First-principles data

hybrid DFT (HSE06) run on Ti2Ge5C7 (R3m) finished: D_calc = 5.266 g/cc, mean nearest-neighbour distance = 1.986 Å, lattice parameter a = 3.255 Å, length of lattice vector c = 55.98 Å, ⟨d⟩ from the Ge site to its 4 NNs = 1.986 Å
DFT (r2SCAN) run on TiGeO4 (P2/c, no. 13) finished: D_calc = 5.272 g/cc, mean nearest-neighbour distance = 1.878 Å, lattice parameter a = 4.444 Å, b = 5.400 Å, length of lattice vector c = 4.843 Å, angle β between the conventional lattice vectors a and c = 91.12 °
DFT (r2SCAN) run on Mg2HgO3 (P42/mmc, no. 131) finished: D_calc = 4.863 g/cc, mean nearest-neighbour distance = 2.025 Å, lattice parameter a = 5.798 Å, length of lattice vector c = 6.038 Å, ⟨d⟩ from the Hg site to its 4 NNs = 2.223 Å
DFT (r2SCAN) run on MgAl2O4 spinel, -1% axial strain in the [110] direction finished: D_calc = 3.594 g/cc, mean nearest-neighbour distance = 1.915 Å, minimum first-shell coordination distance d_min of O = 1.910 Å, longest O–X distance (X = first-shell neighbor) = 1.940 Å, average transverse strain = 0.262 % [measured: unstrained MgAl2O4 (spinel, Fd-3m): density = 3.6 g/cm³ (298 K)]
DFT (r2SCAN) run on ScO2 (P-1, no. 2) finished: D_calc = 3.893 g/cc, mean nearest-neighbour distance = 1.906 Å, lattice parameter a = 3.476 Å, b = 5.247 Å, length of lattice vector c = 6.074 Å, average first-shell bond length around the Sc site = 2.225 Å
DFT-PBEsol run on Nb2Se3 (P21/m, no. 11) finished: D_calc = 7.199 g/cc, mean nearest-neighbour distance = 2.564 Å, b = 3.375 Å, length of lattice vector c = 9.114 Å, angle β between the conventional lattice vectors a and c = 103.6 °, ⟨d⟩ from the Nb site to its 6 NNs = 2.639 Å [measured: density = 7.012 g/cm³ (Mo2S3 type, X-ray density, X-ray diffraction), a = 6.503, b = 3.434, c = 9.215 Å (diffraction, on the paper's own axes)]
DFT (r2SCAN) run on TiNb3C4 (Pm-3m, no. 221) finished: D_calc = 7.071 g/cc, mean nearest-neighbour distance = 2.224 Å, lattice parameter a = 4.448 Å, ⟨d⟩ from the Ti site to its 6 NNs = 2.224 Å
DFT (r2SCAN) run on Sc2Sb (P4/nmm, no. 129) finished: D_calc = 5.058 g/cc, mean nearest-neighbour distance = 2.953 Å, lattice parameter a = 4.219 Å, length of lattice vector c = 7.809 Å, ⟨d⟩ from the Sb site to its 9 NNs = 3.021 Å [measured: a = 4.211, c = 7.814 Å (293 K, diffraction)]